Simulation summary

At the DFT-PBEsol level, GeSi3 in R3m (+2% biaxial strain in the (0001) plane, other dimensions held) (remark: without LO-TO splitting) shows a highest-frequency Γ mode without LO–TO splitting of 468 cm^-1. Experiment gives Si0.75Ge0.25 (diamond-type random alloy, Fd-3m) a highest zone-centre phonon of 502 cm⁻¹ (film, 300 K, Raman scattering).
According to PBE+D3(BJ), ordered MoSSe₀.₅Te₀.₅ in No. 156 (uniaxial [0001] strain of +2%, laterally clamped) (remark: without LO-TO splitting) has a highest-frequency Γ mode without LO–TO splitting of 444 cm^-1.